crystal; symmetry; system; lab value; functional; remark; calculated E_gap [eV]
Ti9In2GaN3; P-3m1; -; -; r2SCAN-L; -; 0.00
NiCu10Al3; P3m1; at 8 GPa; -; DFT (LDA); -; 0.00
cubic BAs; F-43m; -; band gap 1.8 eV (approximate value); GLLB-SC; -; 1.73
Ga4Al3NSb6; R3m; -; -; hybrid DFT (HSE06); -; 0.00
Fe6InGaB; P-6; spins ferromagnetic; -; hybrid DFT (HSE06); -; 0.00
C4H5N3O5; P-1; -3.6% biaxial strain in the (001) plane; -; DSH; -; 5.38
Ag2CuPS4; Aem2; -; -; vdW-DF3-opt2; -; 0.97
AsNiO3; Pnma; -; -; PBEsol+DMFT; not the ground state; 0.00
BeMgHgSe3; Cm; -; -; hybrid DFT (HSE06); -; 2.14
SnMoS4; -; two-dimensional (2D) nanosheet, +0.8% biaxial strain in its plane; -; DFT (r2SCAN); doubtful: the gap is so narrow that the bands may be crossed or inverted; 0.14
B2Al3N4P; I-4m2; -; -; hybrid DFT (HSE06); -; 2.14
lonsdaleite Si; -; +2.25% shear strain between [11-20] and [0001]; unstrained Si (4-layer polytype, P63/mmc): band gap 1.2 eV (optical transmission); hybrid DFT (HSE06); -; 0.93
Hf4Ge3Sn; Cmm2; -; -; hybrid DFT (HSE06); -; 0.00
Cs2ZnCdAs2; P-4m2; -; -; hybrid DFT (HSE06); -; 0.60
SnGeTe3; P-31m; -1% biaxial strain in the (0001) plane; -; hybrid DFT (HSE06); -; 0.00
Ag3TeO3F3; R3; -; -; hybrid DFT (HSE06); doubtful: it relaxed to a cell whose proportions differ from the given one's by over 8%; 1.89
Sn2TiO4; P42/mbc; +4.5% biaxial strain in the (001) plane; unstrained Sn2TiO4 (P42/mbc): band gap 1.5 eV (powder, surface photovoltage spectroscopy); DFT (r2SCAN); -; 1.46
C4H5IN2O; P-1; -3% biaxial strain in the (010) plane; -; HISS+SOC; -; 5.17
WPtNi6; P4/mmm; -; -; DFT (r2SCAN); -; 0.00
W2ZnC; R-3m; -; -; hybrid DFT (HSE06); -; 0.00
PbSrSTe; R3m; -; -; DD-r2SCANH+SOC; -; 1.94
NiCu6; C2/m; +1.5% uniaxial strain along [010], other dimensions held; -; DFT-PBEsol; -; 0.00
AgC2N3; Pnma; +2.4% biaxial strain in the (100) plane; -; mTASK; -; 4.98
InGaAl5As7; R3m; -; -; mTASK; -; 1.75
Ge3SiC4; P-6m2; +1% uniaxial strain along [11-20]; -; evGW@r2SCAN; -; 2.21
Cs5AuO2Se; P4/mmm; -; -; GW (G0W0@HSE06); -; 2.48
Rb2MgIBr3; Immm; -; -; HLE17; -; 4.15
H5NCl2; Imm2; +1.8% shear strain between [010] and [001]; -; r2SCAN+D3(BJ); -; 6.17
Ti3SeTe5; P3m1; +1.5% shear strain between [1-100] and [11-20]; -; rev-vdW-DF2; -; 0.00
Ca6HfS8; Fm-3m; +3% uniaxial strain along [111]; -; hybrid DFT (HSE06); -; 3.25
SrZnYTaO6; F-43m; -; -; B3LYP; -; 4.48
Ba2ZrSTe2Se; Immm; -; -; DFT (r2SCAN); -; 0.33